Computed values

- (100) ordered GaP<sub>0.2</sub>As<sub>0.8</sub> surface (Imm2, orthorhombic), thickness t = 7.9 Å: LDA electron affinity 4.2 eV
- RbBe4As3 (C2/m): HSE06 theoretical band gap 1.0 eV
- (10-10) Sn<sub>3</sub>Mg<sub>6</sub>Sr<sub>2</sub> surface (P-62m, hexagonal), thickness t = 22.4 Å: HSE06 theoretical band gap 0.0 eV
- SiC<sub>2</sub>N<sub>4</sub> (Pn-3m, cubic): HLE16 theoretical widest gap near the Fermi level 4.755 eV, theoretical gap between filled and empty levels 4.755 eV
- In2Al2P3As (P3m1): CHGNet 0.3.0 (machine-learned potential) volume 24 Å³/atom
- Au<sub>2</sub>Nb (Cmcm, orthorhombic): PBEsol+DMFT largest lasting moment of a d shell in the paramagnet 0.171 μB, largest instantaneous moment of a d shell 1.770 μB, mass enhancement of the quasiparticles 1.140
- B31 nickel monosilicide: r2SCAN formation energy -0.5 eV/atom [experiment: formation enthalpy = -86.3 kJ/mol]
- Ta5VCN5 (P3m1), neutral C-on-N antisite (site 1 of 5), 48-atom cell: OFR2 density of states within about 0.4 eV of the Fermi level 0.356 states/eV per atom
- trigonal BaGaP₂O₈ (#147), antimony-on-phosphorus substitution, 1 in 6: OFR2 density of states within about 0.4 eV of the Fermi level 0.695 states/eV per atom
- Hf2Pt2InSb (I-42d): PBEsol formation energy -0.9 eV/atom
- ordered Hf<sub>0.25</sub>Zr<sub>1.75</sub>O (Cm, monoclinic): r2SCAN+rVV10 volume 16 Å³/atom
- SnHfCd<sub>2</sub>O<sub>6</sub> (R3, rhombohedral), Al<sub>Sn</sub> defect, 1/4 substitution: r2SCAN substitution energy -1.0 eV
- V<sub>3</sub>Nb<sub>5</sub>C<sub>3</sub>N<sub>5</sub> (P3m1, trigonal), O<sub>C</sub> defect (next to 6 V), dopant: O, 16.7%: SG4 density of states within about 0.4 eV of the Fermi level 0.482 states/eV per atom
- ordered Zn<sub>0.5</sub>Cd<sub>0.5</sub>S<sub>0.25</sub>Se<sub>0.5</sub>Te<sub>0.25</sub> (Amm2, orthorhombic): PBEsol+D3(BJ) electron effective mass 0.07 m_e
- IrTi<sub>2</sub>Ge<sub>2</sub> (C2/m, monoclinic), Sb<sub>Ge</sub> defect (4-fold site), 1/12 substitution: PBEsol density of states within about 0.4 eV of the Fermi level 0.665 states/eV per atom
- Y3Rh3In2 (P63/mcm), Ag substituting for In, 1 in 8: BEEF-vdW density of states within about 0.4 eV of the Fermi level 0.670 states/eV per atom
- Ru4Ir (R-3m), (10-11) surface, 6.9 Å film: PBEsol surface energy 3.4 J/m2
- Pd<sub>3</sub>Pt<sub>2</sub> (I4/mmm, tetragonal), Li<sub>Pd</sub> defect (next to 8 Pd and 4 Pt), 1/15 substitution: r2SCAN substitution energy -1.2 eV
- (001) Ca<sub>2</sub>SrTe<sub>3</sub> surface (Immm, orthorhombic), thickness t = 13.6 Å: r2SCAN+D3(BJ) ionization potential 4.6 eV
- Sc3Ru2PdIn3 (P-62m), (10-10) surface, 6.6 Å film: r2SCAN+SOC work function 3.7 eV
- Sc2BiS (R-3m), (11-20) surface, 7.6 Å film: PBEsol density of states within about 0.2 eV of the Fermi level 0.524 states/eV per atom
- Mn4N3 (I4/mmm), Cu substituting for Mn (5-fold site), 1 in 20: HISS net spin moment of the cell 2.57 μB, largest spin moment on one atom 3.866 μB
- (010) Rb<sub>2</sub>HOCl surface (P2<sub>1</sub>/m, monoclinic), thickness t = 4.4 Å: r2SCAN electron affinity 0.9 eV
- FeTlK<sub>2</sub>O<sub>4</sub> (I-4, tetragonal): r2SCAN (remark: not the ground state) lattice constant a 5.971 Å, lattice constant c 7.734 Å, density 4.847 g/cm³, mean distance to the nearest neighbour 2.121 Å, mean distance from K to its 4 nearest neighbours 2.706 Å
- monoclinic Ga₂SeSTe (Cc): LDA formation energy -0.6 eV/atom
- InCd<sub>2</sub>LiTe<sub>4</sub> (I-42m, tetragonal), Si<sub>In</sub> defect, 1/4 substitution: PET-OMat-S (machine-learned potential) substitution energy 1.5 eV
- AlCoTi (P6<sub>3</sub>/mmc, hexagonal), Ga<sub>Al</sub> defect (site 1 of 2), 1/12 substitution: r2SCAN+rVV10 (remark: doubtful: the average over energy may be far from the value at the Fermi level itself, and can even change the other way) density of states within about 0.4 eV of the Fermi level 0.334 states/eV per atom
- (100) AlTa<sub>4</sub>Si surface (I422, tetragonal), thickness t = 9.3 Å: r2SCAN theoretical band gap 0.0 eV
- Tl<sub>3</sub>Rb<sub>2</sub>KI<sub>6</sub> (C2/m, monoclinic): PBEsol (remark: doubtful: it relaxed to a cell whose proportions differ from the given one's by over 8%) bulk modulus 14 GPa
- LaTi2Ga4, (100) film, about 14 Å thick (on the ordered crystal's own axes), with Zn for the outermost Ga: HSE06 density of states within about 0.2 eV of the Fermi level 0.804 states/eV per atom
- Sr6ZnBi2 (P31m): r2SCAN density of states within about 0.4 eV of the Fermi level 0.671 states/eV per atom
- LaHfAu2Ga2 (P-6m2), (11-20) surface, 6.7 Å film: HSE12s (remark: doubtful: it includes the strain energy of another functional's geometry) surface energy 1.4 J/m2